| formula | symmetry | case | theory | remark | result | experiment |
|---|---|---|---|---|---|---|
| K2ZrPoO6 | Fm-3m | - | DFT-PBEsol | without LO-TO splitting | highest Γ-point phonon frequency 770 cm^-1 | - |
| trizirconium tetranitride (Zr3N4) | Pnma | - | DFT-PBEsol | - | lattice parameter a 9.660 Å; b 3.266 Å; c lattice constant 10.77 Å; ρ 6.445 g cm⁻³; average distance from each atom to its closest neighbor 2.120 Å | a = 9.729 Å (X-ray powder diffraction refinement, on the paper's own axes); Zr3N4 (cubic (c-Zr3N4), I-43d): density 7.15 g/cm³ |
| CaRhFeGe2 | I-4m2 | - | DFT-PBEsol | - | ρ 6.748 g cm⁻³; average distance from each atom to its closest neighbor 2.539 Å; lattice parameter a 4.079 Å; c lattice constant 10.18 Å; average nearest-neighbor distance at the 4-coordinate Rh site 2.382 Å | - |
| MgCdGe2As4 | P1 | - | DFT-PBEsol | doubtful: the gap is so narrow that the bands may be inverted | CBM effective mass 0.03 m0 | - |
| Zr12Al5TlN6 | P-62m | - | PET-OMat-S (machine-learned potential) | without LO-TO splitting | highest Γ-point phonon frequency 511 cm^-1 | - |
| CdInGaGeN4 | I-4 | uniaxial strain ∥ [100]: -2% | DFT-HSE06 | - | calculated band gap 1.84 eV | - |
| C18H12 | C2/c | at 2 GPa | SCAN+rVV10 | - | CBM effective mass 1.04 m0 | - |
| Ag9Zn2 | C2/m | - | vdW-DF-cx | doubtful: it includes the strain energy of another functional's geometry | E_form -0.04 eV atom⁻¹ | - |
| Hf3SiO | Cmcm | +6.75% shear strain between [100] and [010] | DFT-r2SCAN | - | density of states N(E) averaged over approximately EF ± 0.2 eV 0.266 states/eV per atom; E_strained − E_unstrained 28.33 meV/atom; shear stress τ 8.572 GPa | - |
| KSmO2 | R-3m | - | CHGNet 0.3.0 (machine-learned potential) | - | V/N 17.5 A^3/atom | - |
| MgSe2 | C2/c | - | PET-OMAD-S (machine-learned potential) | - | V/N 24.0 A^3/atom | - |
| Ag3Pd2Sn | C2 | - | DFT-r2SCAN | - | lattice parameter a 8.727 Å; b 5.116 Å; c lattice constant 5.576 Å; ρ 10.62 g cm⁻³; average distance from each atom to its closest neighbor 2.801 Å; conventional unit cell angle β 124.6 ° | - |
| Sr2ZrTaO6 | Fm-3m | - | DFT-r2SCAN | - | E_form -3.34 eV atom⁻¹ | - |
| Co2CuPtNi2Si6 | Pm | - | MS-PBEl | - | density of states N(E) averaged over approximately EF ± 0.4 eV 0.451 states/eV per atom | - |
| ZnSnBr6 | R-3 | - | PET-MAD-S 1.6 (machine-learned potential) | - | elastic constant C44 15.10 GPa; VRH Poisson's ratio 0.288; aggregate compressional wave velocity VP 3.131 km/s; isotropic aggregate VS 1.708 km/s; θD^el 187.2 K | - |
| rock-salt SrO | Fm-3m | - | DFT-PBEsol | - | V/N 16.8 A^3/atom | volume 17.18 Å³/atom (diffraction) |
| ZnMnAsO | P4/nmm | ↑↑↓↓ | DFT-PBEsol | - | average distance from each atom to its closest neighbor 2.249 Å | - |
| PdFe2Te4 | C2/m | - | rMS-RPBEl | doubtful: it includes the strain energy of another functional's geometry | E_form -0.15 eV atom⁻¹ | - |
| HfRu4Ge3 | Pmmm | - | PET-MAD-S 1.6 (machine-learned potential) | - | E_form -0.39 eV atom⁻¹ | - |
| BaPb2Te2Se | Immm | on the lattice of SrPb2Te2Se | DFT-r2SCAN | - | average distance from each atom to its closest neighbor 3.173 Å; average nearest-neighbor distance at the 6-coordinate Ba site 3.337 Å | - |
| mercury(I) fluoride (HgF) | F-43m | - | r²SCAN+D4 | - | density of states N(E) averaged over approximately EF ± 0.2 eV 0.388 states/eV per atom; mean carrier speed at the Fermi energy 6.276 10⁵ m/s | - |
| VFeCoRh | Pmmm | - | DFT-PBEsol | without LO-TO splitting | highest Γ-point phonon frequency 266 cm^-1 | - |
| ZrTi3B2 | P-1 | biaxial ε∥ = +0.75%, (100) plane | DFT-r2SCAN | - | V/N 14.1 A^3/atom | - |
| NiPtCu6 | P4/nmm | - | DFT-r2SCAN | - | density of states N(E) averaged over approximately EF ± 0.4 eV 0.382 states/eV per atom | - |